Mo2S3Te in P3m1, -1% uniaxial strain along [11-20] | HSE06 hybrid DFT | calculated VBM–CBM gap 0.64 eV
monoclinic CsLiH₄SO₅ in Cm, +3% isotropic strain within the (001) plane | DFT-LDA | calculated VBM–CBM gap 3.87 eV
Ta4ReS10, sheet | DFT (PBE) | calculated VBM–CBM gap 0.00 eV
monoclinic Pb₃Ge₇C₂ in Cm, cell parameters taken from Sn₃Ge₇C₂ | DFT (PBE) | calculated VBM–CBM gap 0.00 eV
CaPbZrTiO6 in Pm | DFT (PBEsol) | calculated VBM–CBM gap 2.84 eV
double perovskite strontium magnesium tungstate in I4/m, -2% isotropic strain within the (001) plane | PBE0 | calculated VBM–CBM gap 5.22 eV [experimental value: unstrained Sr2MgWO6 (I4/m): optical gap 3.6 eV (at room temperature, from the onset of optical absorption)]
trigonal InAlN₂ in P3m1 | B3LYP | calculated VBM–CBM gap 2.06 eV [experimental value: Al0.5In0.5N (alloy, wurtzite, P63mc): optical gap 2.56 eV (film, sputtered on sapphire, degenerate n-type 10^20-10^21 cm-3, Burstein-Moss shifted)]
K2Na3I5 in I4/mmm | DFT (PBE) | calculated VBM–CBM gap 3.66 eV
Mn5B2Si in I4/mcm | r2SCAN meta-GGA | calculated VBM–CBM gap 0.00 eV [experimental value: band gap 0 eV (metallic, no gap)]
monoclinic GeSi₃O₈ in C2, -0.8% isotropic strain within the (100) plane | DFT-LDA | calculated VBM–CBM gap 4.66 eV
orthorhombic RbScHf₂O₆ in Amm2 | r2SCAN meta-GGA | calculated VBM–CBM gap 3.91 eV
monoclinic AuLiTe₄ in P2/c | PBEsol0 | calculated VBM–CBM gap 1.29 eV
SnGe2SiO8 in C2/m | PBE0@PBE | calculated VBM–CBM gap 4.87 eV
rhombohedral ScMnO₃ in R3̄c | HSE06 hybrid DFT | calculated VBM–CBM gap 0.00 eV
RuPt2NiSi2 in R-3m, at 10 GPa | DFT-LDA | calculated VBM–CBM gap 0.00 eV
Sn2Sb2Se5 in Cm | HSEsol | calculated VBM–CBM gap 0.00 eV
MnPO4 in Cmcm | DFT (PBEsol) | calculated VBM–CBM gap 0.00 eV
triclinic Li₂BiAsCl₁₂ in P1̄ | DFT (PBE) | calculated VBM–CBM gap 0.45 eV
orthorhombic SnPbZrTiO₆ in Imm2, -1.2% isotropic strain within the (001) plane | SCAN | calculated VBM–CBM gap 1.90 eV
tetragonal MgZn₄O₅ in I4̄m2, at p = 7.5 GPa | SCAN | calculated VBM–CBM gap 1.57 eV [experimental value: Zn0.8Mg0.2O (alloy, wurtzite, P63mc): optical gap 3.75 eV (film, 300 K, nominal composition, Mg fraction 0.1725 by EDX, Tauc plot of absorption)]
InGa3Al2P6 in P-4m2, -2% biaxial strain in the (110) plane | rSCAN | calculated VBM–CBM gap 1.52 eV
orthorhombic Sn₂BiTaO₆ in Amm2 | DFT (PBEsol) | calculated VBM–CBM gap 2.06 eV
Li2NbAsO6 in R3 | DFT (PBEsol) | calculated VBM–CBM gap 2.94 eV
cubic AgAl₅S₈ in F4̄3m | HSE06 hybrid DFT | calculated VBM–CBM gap 2.27 eV